Simulation summary

When the (110) surface of PtSrO3 (Cmcm, #63) (9.2 Å thick layer) is calculated with HSE06, the calculated band gap is 1.64 eV.
When the (110) surface of AlGa2N3 (C2221, #20) (8.5 Å thick layer) is calculated with HSE06, the calculated band gap is 0.72 eV. Experiment gives AlGa2N3 (alloy, P63mc) a band gap of 4.09 eV (film, photoluminescence peak).
We ran HSE06 on a (110) thin film of VTi3 (thickness ~11 Å, Zr replacing the outermost Ti atoms) and found that its calculated band gap is 0.00 eV.
When the (10-11) surface of Be2MgN2 (P-3m1, #164) (13.6 Å thick layer) is calculated with TASK (remark: doubtful), the calculated band gap is 3.60 eV.
When RuCoZr2Hf2Si4 (Cm, #8) is calculated with PBEsol, the calculated band gap is 0.00 eV.
When a (010) thin film of Ge9C (thickness ~8 Å, Si replacing the outermost Ge atoms) is calculated with PBEsol, the calculated band gap is 0.00 eV.
We ran HSE06 on Co2YBGe (I4mm, #107) and found that its calculated band gap is 0.00 eV.
When CuSc3 (Pnma, #62) is calculated with HISS, the calculated band gap is 0.00 eV.
When Bi2PtPd (P-3m1, #164) is calculated with PBEsol, the calculated band gap is 0.00 eV.
When NiPtGe2 (P21/m, #11) is calculated with HSE06, the calculated band gap is 0.00 eV.
When IrNiSi (F-43m) is calculated with v2-sregTM, the calculated band gap is 0.00 eV.
We ran HISS+SOC on CuNi2Te4S2 (Cm, #8) and found that its calculated band gap is 0.00 eV.
When Ga2Se2Te (I41md) is calculated with HSE06, the calculated band gap is 2.66 eV.
We ran HSE06 on the (100) surface of Zn4Ag (C2/m, #12) (11.8 Å thick layer) and found that its calculated band gap is 0.00 eV.
When the (100) surface of Ag2PtY (I4/mmm, #139) (4.0 Å thick layer) is calculated with r2SCAN, the calculated band gap is 0.00 eV.
We ran PBEsol on a (100) thin film of SnZn2Sc2 (roughly 10 angstroms thick, using the ordered phase's crystallographic axes) and found that its calculated band gap is 0.00 eV.
When GaCuOS (P21/c, #14) is calculated with HSE06, the calculated band gap is 1.17 eV.
When the (11-20) surface of HfZrAsP (P-6m2) (9.2 Å film) is calculated with HSE06, the calculated band gap is 0.00 eV.
We ran CAM-B3LYP on BiAg2SbF8 (I4/mmm, #139) and found that its calculated band gap is 6.52 eV.
When CsRbNaAs (P63mc) is calculated with GW (G₀W₀@r2SCAN), the calculated band gap is 0.78 eV.
When a (010) thin film of Ge3O4 (~12 Å thick) is calculated with HISS, the calculated band gap is 2.89 eV.
We ran revTPSS on Cd2SSe (I-42d, #122) and found that its calculated band gap is 0.95 eV.
When the (010) surface of Sn4NiPd (P21/c, #14) (7.0 Å thick layer) is calculated with HSE03, the calculated band gap is 0.00 eV.
We ran HSEsol on Zn2CdS2Se (P63mc, #186) and found that its calculated band gap is 2.28 eV.
When a 2D form of CaOBr (C2/m, #12) (2-layer) is calculated with HSE06+D3, the calculated band gap is 4.83 eV.
We ran PBEsol+DMFT on Ni3Pd (P4/mmm, #123) and found that its calculated band gap is 0.00 eV.
We ran LDA on the (010) surface of Cs2TlSb (P21/m) (4.7 Å film) and found that its calculated band gap is 1.16 eV.
We ran HSE06 on Mo5NbTi2 (I4/mmm, #139) and found that its calculated band gap is 0.00 eV.
When the (110) surface of InAg8Au2 (C2/m, #12) (7.9 Å thick layer) is calculated with HSE06, the calculated band gap is 0.00 eV.
We ran HSE06 on the (100) surface of IrNbSr (P4/nmm, #129) (11.3 Å thick layer) and found that its calculated band gap is 0.00 eV.
When the (010) surface of Ge2Bi2Se5 (Cm, #8) (11.5 Å thick layer) is calculated with HSEsol, the calculated band gap is 1.38 eV.
We ran r2SCAN on Ga4Ni3CoPt4 (P-1, #2) and found that its calculated band gap is 0.00 eV.